{"formula": "monoclinic PbTiO4", "sg": "P2_1/c, #14", "xc": "r2SCAN meta-GGA", "volume per atom [Å^3/atom]": 12.1}
{"formula": "artroeite (PbAl(OH)2F3)", "observed": "volume = 11.03 Å³/atom (diffraction)", "xc": "r2SCAN+rVV10", "volume per atom [Å^3/atom]": 10.8}
{"formula": "tetragonal BaMo2As2", "sg": "I4/mmm, #139", "xc": "r2SCAN meta-GGA", "volume per atom [Å^3/atom]": 22.3}
{"formula": "LaY3", "sg": "Pm-3m", "xc": "DFT (PBE)", "volume per atom [Å^3/atom]": 33.7}